Calculated properties

Compound	Symmetry	System	Theory	Result	observed
Tc2Al	I4/mmm	-	DFT-r2SCAN	shear modulus 133 GPa; Young's modulus 338 GPa	-
Co3Pt4Sb	P4/mmm	-	r²SCAN with spin-orbit coupling, self-consistent	self-consistent anisotropy constant K in r2SCAN -1.30 MJ/m³; self-consistent anisotropy energy per magnetic atom in r2SCAN -0.312 meV	-
InCrO₃	R3̄, rhombohedral	-	r²SCAN+U	volume 11.2 Å³/atom	-
VO2(M1)	P21/c	no spin	r²SCAN+U	volume 9.7 Å³/atom	VO2 (P21/c): volume = 9.79 Å³/atom (diffraction)
LiBaSr2Sc2GaAs2O5	Cmme	-	DFT-HSE06	calculated least direct gap 1.96 eV	-
Ti₂Mn₃Al	P6₃/mmc, hexagonal	double counting: fixed, bands: pbesol, kelvin: 600	PBEsol+DMFT at 600 K with a fixed double counting, paramagnetic	paramagnet's gap by DMFT 0.0 eV; mass enhancement by DMFT 1.93; electronic heat capacity coefficient γ by DMFT, per formula unit 25.2 mJ/(mol K²); paramagnet's largest lasting local moment along one axis by DMFT 0.94 μB; largest instantaneous local moment along one axis by DMFT 2.31 μB	-
RhIr2S4	Fd-3m	-	DFT-r2SCAN	largest atomic moment 0.72 μB; magnetisation 0.00 T; lead of parallel spins over the best other order -15 meV per magnetic atom	-
CoAl2TiO6	R3	-	r²SCAN+U	magnetic moment 0.00 μB/atom	-